Computed values

We ran r2SCAN meta-GGA on Eu2Os3B5 (C2) and found that its volume is 14.3 Å³/atom. As measured, it has a volume of 14.34 Å³/atom (diffraction).

When MnFe6Al (Cmmm) is calculated with r2SCAN meta-GGA, the volume is 12.0 Å³/atom.